Simulation summary

MACE-MPA-0 (machine-learned potential) run on InAlO3 (P6_3/mmc) finished: bulk modulus B0 = 179 GPa
SevenNet-l3i5+D3(BJ) (machine-learned potential) run on Zn3In2Te6 (P3m1) finished: bulk modulus B0 = 39 GPa
EAM (force field) run on Fe2PdPt3Ni2 (Cmmm) finished: bulk modulus B0 = 205 GPa
DFT-r2SCAN run on Cd5HgS5Se (P31m) finished: bulk modulus B0 = 58 GPa
PET-OMat-S (machine-learned potential) run on CuCo2 (P-3m1) finished: bulk modulus B0 = 175 GPa
DFT-PBE run on CuBiO2 (P4mm) finished: bulk modulus B0 = 47 GPa
PBE+D3(BJ) run on TiSeS (P-3m1) finished: bulk modulus B0 = 45 GPa
PET-OMAD-S (machine-learned potential) run on CaLiAs (P-62m) finished: bulk modulus B0 = 46 GPa
DFT-PBEsol run on In2AlSb3 (Imm2) finished: bulk modulus B0 = 46 GPa
PET-OMAD-S (machine-learned potential) run on TaTi2NbSi8 (Amm2) finished: bulk modulus B0 = 146 GPa
Stillinger-Weber (force field) run on Cd6S3SeTe2 (P3m1) finished: bulk modulus B0 = 51 GPa
DFT-PBE run on WNb (Pm-3m), under an applied pressure of 4 GPa finished: bulk modulus B0 = 252 GPa
MACE-MPA-0 (machine-learned potential) run on cubic SrZrO3, under an applied pressure of 4.5 GPa finished: bulk modulus B0 = 175 GPa; vs measured: SrZrO3 (Pnma) at ambient pressure: bulk modulus 157 GPa (powder, quoted from McKnight et al. and Knight and Bull)
DFT (LDA) run on RuCoAl2 (P4/mmm) finished: bulk modulus B0 = 215 GPa
MACE-MPA-0 (machine-learned potential) run on VMn2Al (Pm-3m) finished: bulk modulus B0 = 165 GPa
DFT-PBE run on fluorite-type AuIn2 finished: bulk modulus B0 = 55 GPa
SevenNet-0 (machine-learned potential) run on MgZnZr4O10 (Amm2) finished: bulk modulus B0 = 141 GPa
DFT-PBE run on rutile TiO2 (P42/mnm) finished: bulk modulus B0 = 211 GPa; vs measured: bulk modulus 210 GPa (rutile, 298 K)
DFT-PBE run on InGaAlSb3 (P3m1) finished: bulk modulus B0 = 43 GPa
DFT-r2SCAN run on calcite-type AlBO3 (R-3c) finished: bulk modulus B0 = 227 GPa; vs measured: bulk modulus 207.2 GPa (synchrotron powder XRD in a diamond anvil cell at room temperature)
DFT-PBEsol run on ZrW (Cmmm) finished: bulk modulus B0 = 180 GPa
DFT-PBEsol run on NbP (I4_1md) finished: bulk modulus B0 = 203 GPa; vs measured: bulk modulus 207 GPa (synchrotron XRD in a diamond anvil cell)
PET-OMAD-S (machine-learned potential) run on Sc2YN3 (P-3m1) finished: bulk modulus B0 = 187 GPa
DFT (LDA) run on CaSeS (Cc) finished: bulk modulus B0 = 54 GPa
DFT-PBE run on simple cubic Sb finished: bulk modulus B0 = 54 GPa; vs measured: Sb (R-3m): bulk modulus 38.3 GPa (298 K)
DFT-PBEsol run on calcite-type ScBO3 (R-3c) finished: bulk modulus B0 = 172 GPa; vs measured: bulk modulus 166 GPa (synchrotron powder XRD in a diamond anvil cell at room temperature)
PET-OMAD-S (machine-learned potential) run on LuMgAlC2 (P-4m2) finished: bulk modulus B0 = 116 GPa
rev-vdW-DF2 run on B3 LiCl finished: bulk modulus B0 = 24 GPa; vs measured: LiCl (rocksalt, Fm-3m): bulk modulus 29.8 GPa (293 K)
DFT-PBE run on YGaN2 (P3m1), on the lattice of InGaN2 finished: bulk modulus B0 = 165 GPa
MACE-MPA-0 (machine-learned potential) run on B2 NiZn finished: bulk modulus B0 = 139 GPa
PET-OMat-S (machine-learned potential) run on NiW (Pmm2) finished: bulk modulus B0 = 244 GPa
DFT-PBE run on wurtzite AlP finished: bulk modulus B0 = 82 GPa; vs measured: AlP (F-43m): bulk modulus 95 GPa